First-principles data

Sr3Cd2SnGe (space group Imm2) was studied in DFT (r2SCAN), where its enthalpy of formation equals -0.56 eV atom⁻¹.
AlBiS (space group Cmc21) (-3% (001) biaxial strain) was studied in hybrid DFT (HSE06), where its calculated electronic band gap equals 0.00 eV.
Within DFT (r2SCAN), AuInO2 (space group P63/mmc) (keeping the AuBiO2 lattice) is found to have an average nearest-neighbor distance of 2.157 angstrom and a mean distance between the indium site and the 6 closest atoms of 2.364 angstrom.
Within rev-vdW-DF2, Cd2FeO3Cl (space group P4/nmm) is found to have a mean atomic volume of 14.0 Å^3/atom.
TiMoCr2N4 (space group Pmm2) (at 4.5 GPa) was studied in DFT-PBEsol, where its total magnetic moment per atom equals 0.38 μB per atom.
C4H5BrN2O (space group P-1) (at 3 GPa) was studied in r²SCAN+D3(BJ) (remark: doubtful), where its electron effective mass equals 2.27 m_e.
Within DFT-PBEsol, Ga6AlAs6Sb (space group R3m) (+1.5% (11-20) biaxial strain) is found to have a mean atomic volume of 24.0 Å^3/atom.
Within hybrid DFT (HSE06), vanadium(IV) telluride (VTe2) (space group P63mc) (at 2 GPa) is found to have a calculated electronic band gap of 0.00 eV.
Within MACE-MPA-0 (machine-learned potential), BaAg2SiS3Se (space group Cmc21) is found to have an enthalpy of formation of -0.87 eV atom⁻¹.
calcium dioxide (CaO2) (space group I4/mmm) (at 4 GPa) was studied in DFT (r2SCAN), where its mean atomic volume equals 11.5 Å^3/atom.
ordered Hf0.5Ti0.5Zn2Al3 (space group I-42m) was studied in r²SCAN+D3(BJ)-ATM, where its mean atomic volume equals 16.5 Å^3/atom.
Within DFT-PBEsol, Ta6V2Pd (space group Immm) (+1.5% strain applied along the [010] axis) is found to have a mean atomic volume of 16.4 Å^3/atom.
OsCl2F6 (space group R-3) was studied in rev-vdW-DF2, where its total magnetic moment per atom equals 0.22 μB per atom.
Within mTASK, Mg2Zn3S2O3 (space group P1) is found to have a calculated minimum direct energy gap of 3.576 eV.
Within HISS, YNiO2 (space group P4/mmm) (on the lattice of LaNiO2) (remark: doubtful) is found to have a single-crystal elastic constant C11 of 242.6 GPa, a single-crystal elastic constant C12 of 132.6 GPa, a single-crystal elastic constant C13 of -7.60 GPa, a single-crystal elastic constant C33 of 221.2 GPa, a single-crystal elastic constant C44 of -0.10 GPa and a maximum atom-resolved spin moment of 1.008 μB.
Within DFT-PBEsol, Zr3Ru2Pt (space group P4/mmm) is found to have a mean atomic volume of 17.3 Å^3/atom.
ZrIrNiSn (space group R3m) was studied in DFT-PBEsol, where its a equals 4.524 angstrom, its unit-cell edge length c equals 11.04 angstrom, its D_calc equals 11.73 g/cm³, its average nearest-neighbor distance equals 2.703 angstrom and its largest Zr–ligand distance in the first coordination shell equals 3.197 angstrom.
USAs (space group P4/nmm) was studied in PBEsol+SOC (remark: doubtful), where its average DOS within approximately ±0.2 eV of the Fermi level equals 1.315 states/eV per atom, its maximum atom-resolved spin moment equals 1.459 μB and its largest single-atom μ_orb (magnitude) equals 1.810 μB. As measured, it has an ordered moment of 1.24 μB (for U, 4 K, neutron powder diffraction).
Nb3Si5C8 (space group P3m1) (at 3 GPa) was studied in DFT-PBEsol, where its average DOS within approximately ±0.4 eV of the Fermi level equals 0.354 states/eV per atom.
FeSbSe (space group P21/c) (+2.4% biaxial strain in the (001) plane) was studied in OFR2, where its calculated minimum direct energy gap equals 0.650 eV.
Within DFT (r2SCAN), LaGa2 (space group P6/mmm) (-1.2% (11-20) biaxial strain) is found to have a calculated electronic band gap of 0.00 eV. Experiment gives unstrained LaGa2 (P6/mmm) a band gap of 0 eV (a metal, no gap).
Within G0W0+BSE, trirutile-type lithium hexafluorotitanate (+1.6% (100) biaxial strain) is found to have an E_B of the lowest-lying direct exciton of 3.173 eV, a photon energy of the first optically allowed exciton resonance of 6.367 eV and a 589 nm refractive index with excitonic contributions included of 1.546.
Within rVV10, C14H14Cl2HgN2O (space group P-1) (remark: doubtful: the cell isn't fully relaxed) is found to have a hole conductivity effective mass (directional harmonic mean) of 2.999 m_e.
Within MS2, TiMo3Ge8 (space group Pm) (remark: doubtful: it includes the strain energy of another functional's geometry) is found to have an enthalpy of formation of -0.27 eV atom⁻¹.
Within WC, Pd5AuAgIn5 (space group Cm) (+1% (100) biaxial strain) is found to have an average DOS within approximately ±0.4 eV of the Fermi level of 0.390 states/eV per atom.
Within HISS, Ca2ZrSnO6 (space group Pmm2) (keeping the Pb2ZrSnO6 lattice) (remark: doubtful) is found to have a hole conductivity effective mass (directional harmonic mean) of 1.485 m_e.
Within hybrid DFT (HSE06), Cu5Au5Sn2 (space group P2) (at 2.5 GPa) is found to have an average DOS within approximately ±0.4 eV of the Fermi level of 0.230 states/eV per atom.
Within DFT (r2SCAN), SbNiF6 (space group R-3) (at 3 GPa) is found to have a mean atomic volume of 12.4 Å^3/atom.
KZn2BO3F2 (space group R32) was studied in DFT-PBEsol (remark: without LO-TO splitting), where its highest-frequency Γ mode without LO–TO splitting equals 1267 cm⁻¹.
C6H10Cl4N4Pt (space group P-1) was studied in optB88-vdW (remark: doubtful: it includes the strain energy of another functional's geometry), where its enthalpy of formation equals -0.26 eV atom⁻¹.
Within optB88-vdW, TaNb5C6 (space group Amm2) is found to have an average DOS within approximately ±0.4 eV of the Fermi level of 0.755 states/eV per atom.
Within B3PW91, Ba3SrNb2O9 (space group P-3m1) (+1.2% strain applied along the [11-20] axis) is found to have a calculated electronic band gap of 4.71 eV.